- trigonal ordered In0.5Al0.5N in P3m1, no. 156: PBE+D3(BJ) volume 13 Å3/atom
- TiSiC2 in Cm, +2.4% biaxial strain in the (001) plane: B3LYP+D3(BJ) calculated direct band gap 2.124 eV
- AgAlO2 in Pna21, +2.4% biaxial strain in the (010) plane: PBEsol volume 13 Å3/atom; vs measured: unstrained AgAlO2 (Pna21): volume = 12.73 Å³/atom (diffraction)
- orthorhombic ordered Mo0.25W0.75S2 in Imm2, no. 44, -3% biaxial strain parallel to (010), zero out-of-plane strain: r²SCAN+rVV10 (remark: doubtful) me* 0.48 m_0
- tetragonal CsKMgS2 in P-4m2, no. 115: PET-OMAD-S (machine-learned potential) volume 30 Å3/atom
- Mg3Hg3Zn2S8 in C2/m: MACE-MPA-0+D3(BJ) (machine-learned potential) volume 20 Å3/atom
- monoclinic HfNb2MoN4 in Cm, no. 8: PET-MAD-S 1.6 (machine-learned potential) GH 170.8 GPa, Young's modulus (Voigt–Reuss–Hill average) 413.3 GPa, Poisson's ratio (Hill) 0.210, vL (polycrystal) 6.804 km s⁻¹, polycrystalline transverse sound velocity 4.124 km s⁻¹, elastic Debye temperature θD 616.4 K
- monoclinic HfVS4 in P2_1/c, no. 14: PBEsol calculated band gap 0.0 eV